Computed values

Ba3Cr2O8 in R-3m by PBE -> cell volume per atom 16.1 A^3/atom; vs observed: volume = 15.68 Å³/atom (296 K, diffraction)